| Crystal | Symmetry | experimental value | Method | Remark | Atomic volume [Å³ per atom] |
|---|---|---|---|---|---|
| rock-salt SSr | - | volume = 27.14 Å³/atom (diffraction) | vdW-DF-cx | - | 27 |
| tetragonal Cs5P5Se12 | No. 81 | volume = 33.46 Å³/atom (292 K, diffraction) | AM05 | - | 35 |
| orthorhombic BaEr2O5Zn | No. 62 | volume = 13.72 Å³/atom (diffraction) | PBE+D3 | - | 14 |
| orthorhombic Ba2Cu3O7Y | No. 47 | volume = 13.33 Å³/atom (diffraction) | r2SCAN0 | - | 13 |
| BaZnOS | Cmcm | volume = 19.47 Å³/atom (240 K, diffraction) | r2SCAN | - | 20 |
| pyrite-type OsSe2 | - | volume = 17.52 Å³/atom (diffraction) | PBE | - | 18 |
| FeO | Fm-3m | volume = 10.12 Å³/atom (298 K, diffraction) | vdW-DF3-opt2 | - | 10 |
| 3R-AgInO2 | - | volume = 14.63 Å³/atom (diffraction) | LAK | - | 15 |
| B20 CoSi | - | - | vdW-DF3-opt2 | - | 11 |
| CsOH | Cmc21 | - | PET-OMat (a learned potential that was trained on PBE), at its own relaxed structure and not DFT's | - | 20 |
| Nd10OSe14 | I41/acd | volume = 25.10 Å³/atom (293 K, diffraction) | B3LYP | - | 27 |
| β-B2HfO5 | - | - | MS2 | - | 8 |
| TlTaS3 | Pnma | volume = 22.97 Å³/atom (diffraction) | r2SCAN+D4 | - | 23 |
| lawrencite (Cl2Fe) | No. 166 | volume = 21.91 Å³/atom (diffraction) | revTPSS | it relaxed far from the starting structure | 26 |
| barite (BaO4S) | - | volume = 14.45 Å³/atom (diffraction) | PET-OMat (a learned potential that was trained on PBE), at its own relaxed structure and not DFT's | - | 15 |
| Yb | Fm-3m | Yb (P63/mmc): volume = 41.63 Å³/atom (diffraction) | rev-vdW-DF2 | - | 33 |
| SmCrO3 | Pnma | SmCrO3 (Pm-3m): volume = 11.50 Å³/atom (diffraction) | vdW-DF-cx | - | 11 |
| trigonal F6Rb2Zr | No. 164 | volume = 17.60 Å³/atom (diffraction) | PBE0 | - | 18 |
| hexagonal Pb3Sc5 | No. 193 | volume = 23.90 Å³/atom (diffraction) | HSE06 | - | 24 |
| C15 ErPt2 | - | volume = 18.11 Å³/atom (diffraction) | r2SCAN+D4 | - | 18 |
| Ag2WO4 | Pnn2 | - | rev-vdW-DF2 | - | 14 |
| ferroelectric LiO3Ta | No. 161 | volume = 10.56 Å³/atom (diffraction) | LDA | - | 10 |
| orthorhombic MoO3 | - | volume = 12.69 Å³/atom (diffraction) | PET-MAD (a learned potential that was trained on r2SCAN), at its own relaxed structure and not DFT's | - | 13 |
| hcp Re | - | volume = 14.71 Å³/atom (diffraction) | BEEF-vdW | - | 15 |